First-principles data

* tetragonal lithium indium oxide: G0W0 with the Bethe-Salpeter equation (from r2SCAN) (remark: estimated for the indirect exciton, with the direct one at 4.32 eV) theoretical Eg^opt (G0W0+BSE) 3.67 eV; vs expt.: band gap 4.0 eV (tetragonal, powder, UV-vis diffuse reflectance)
* Mn11Ge8 (Pnma): r²SCAN average volume per atom 14 Å3/atom